In the lab, unstrained GaAs (F-43m) shows a volume of 22.59 Å³/atom (diffraction).
Q: What does WC give for zinc-blende gallium arsenide [No. 216] ([001] axis strained uniaxially by +1.5%)?
A: The mean atomic volume is 23.1 Å³/atom.

Task: estimate the r2SCAN+D3(BJ)-ATM+SOC result for BaMgIn₃ [No. 119] (-1% (001) biaxial strain).
Answer: mean atomic volume 28.6 Å³/atom

Q: What does PET-MAD-S 1.6 (machine-learned potential) give for InGa2Al2N5 [Imm2]?
A: The mean atomic volume is 11.7 Å³/atom.

Task: estimate the r2SCAN meta-GGA result for CuAg3Si2Se6 [P1].
Answer: mean atomic volume 23.7 Å³/atom